Simulation summary

At the MACE-MPA-0 (machine-learned potential) level, NiCr2O4 (Fd-3m) shows a cell volume per atom of 10.7 Å³ per atom. Measurements on it find a volume of 10.24 Å³/atom (302 K, diffraction). According to PBE, CsCl-type TlBr (Pm-3m) has a cell length a of 4.052 angstrom, a mass per unit volume of 7.096 g/cc and a nearest-neighbor distance averaged over all atoms of 3.509 angstrom. When it is measured, a = 3.99 Å (CsCl type) and the density is 7.56 g/cm³ (300 K). According to PBE, BAlAsSb (P3m1) has a softest optical mode frequency at q = 0 (negative if unstable) of 71.05 cm-1. At the r²SCAN level, BaSrTiPbO6 (Pmm2) (ε_biax = +1.6% in the (001) plane) (remark: doubtful) shows a directionally averaged hole effective mass (harmonic mean) of 1.241 mₑ. At the PBE level, Cd2SeSO8 (Pm) (ε_biax = +2% in the (001) plane) shows a longest O bond length in the first coordination shell of 1.693 angstrom and an out-of-plane strain normal to (001) of -1.826 %. According to PBEsol, MgSb2 (magnesium antimonide) (I4/mmm) has a mass per unit volume of 6.138 g/cc, a nearest-neighbor distance averaged over all atoms of 3.128 angstrom, a cell length a of 3.773 angstrom, a c-axis lattice parameter of 10.18 angstrom and a shortest interatomic distance involving Mg of 3.128 angstrom. According to LDA, GaAlN2 (P3m1) has a calculated band gap of 3.06 eV. At the r2SCAN+rVV10 level, Ga2Al4N3Sb3 (P3m1) (P = 2 GPa) shows a DOS near E_F (about ±0.4 eV) of 0.261 states/eV per atom. At the MACE-MPA-0 (machine-learned potential) level, Hf3Zr5N8 (P3m1) shows a cell volume per atom of 12.0 Å³ per atom. According to PBE, ordered In0.25Ga0.625Al0.125N (P3m1) (ε_biax = -1.6% in the (0001) plane) has a cell volume per atom of 12.4 Å³ per atom. According to PET-OMat-S (machine-learned potential), the Ti-Nb-Ni-Al compound TiNbNi4Al2 (P4/mmm) has an enthalpy of formation of -0.53 eV per atom. According to GFN1-xTB (tight binding), ordered Ge0.25Si0.75 (P3m1) has a softest optical mode frequency at q = 0 (negative if unstable) of 77.05 cm-1. According to PBEsol, fluorite-type NiSi2 has a DOS near E_F (about ±0.2 eV) of 0.298 states/eV per atom, an average electron speed at the Fermi level of 6.640 10⁵ m/s, a G_VRH of 54.67 GPa, a VRH Young's modulus of 146.9 GPa, a c11 of 202.6 GPa and a c12 of 134.3 GPa. At the optB86b-vdW level, SrPbNb2O6 (strontium lead niobium oxide) (P4/mmm) shows a cell volume per atom of 13.3 Å³ per atom. According to PBE, La2ScAlO6 (R-3) (remark: doubtful) has an electron effective mass m* of 1.35 mₑ. At the revPBE level, ordered Sc0.6In0.2Ga0.2N (I4mm) (-0.5% [001] uniaxial strain) shows a calculated direct gap E_g,dir of 0.534 eV. According to PBEsol, TaNbCN (P3m1) (-0.75% [0001] uniaxial strain) has a cell volume per atom of 13.3 Å³ per atom. At the PBEsol level, ordered KCl0.8I0.2 (R-3m) (P = 1 GPa) shows a volume change of -5.053 %. At the r2SCAN+rVV10 level, MgZnO2 (Pmn21) (at 10 GPa) shows a cell volume per atom of 11.0 Å³ per atom. At the SCAN level, ordered W0.5Mo0.5O3 (P4/nmm) (remark: doubtful) shows an electron effective mass m* of 0.25 mₑ. At the PBEsol level, Th2AsO2I (P4mm) shows a cell length a of 4.045 angstrom, a c-axis lattice parameter of 7.698 angstrom, a mass per unit volume of 9.201 g/cc and a nearest-neighbor distance averaged over all atoms of 2.618 angstrom. At the LDA level, a two-dimensional (2D) nanosheet of C (uniaxially strained by +3% along a shortest lattice vector) (remark: doubtful) shows a work function φ of 4.59 eV. At the MS2 level, SrAl2ZrO6 (strontium aluminum zirconium oxide) (I-42m) (remark: doubtful: it includes the strain energy of another functional's geometry) shows an enthalpy of formation of -3.09 eV per atom. According to LDA, CuGaS2 (copper gallium sulfide) (P63/mmc) has a calculated band gap of 0.33 eV. As measured, CuGaS2 (chalcopyrite, I-42d) has a band gap of 2.4 eV (direct). At the PBE+D3 level, beta-Si3N4 (P63/m) (P63/m symmetry prior to optimization) (remark: doubtful: it includes the strain energy of another functional's geometry) shows an enthalpy of formation of -1.17 eV per atom. In experiments on Si3N4 (P63/m), the formation enthalpy is -1.226 eV/atom (powder, 298.15 K, fluorine combustion calorimetry). According to PBEsol, ordered Mg0.25Zn0.75O (P3m1) (+3% [0001] uniaxial strain) (remark: without LO-TO splitting) has a highest Γ-point phonon frequency of 584 cm-1. At the PBEsol+D3(BJ) level, orthorhombic NaOH shows a calculated band gap of 3.06 eV. According to PBE+D3(BJ), CdO (cadmium oxide) (Cmcm) (using the HgO cell parameters) has a calculated band gap of 0.00 eV. When unstrained CdO (Fm-3m) is measured, the optical gap is 2.3 eV (direct). According to r2SCAN+rVV10, HfTe2 (P-3m1) has a DOS near E_F (about ±0.2 eV) of 0.145 states/eV per atom. According to PBE, Sr2RuTiO6 (I4/m) has a cell volume per atom of 12.3 Å³ per atom. According to MACE-MPA-0 (machine-learned potential), Hf2NbTi2C5 (hafnium niobium titanium carbide) (R3m) has a cell volume per atom of 11.4 Å³ per atom. According to PBEsol, the Li-Zn compound Li3Zn (Fm-3m) has a compression modulus of 25 GPa.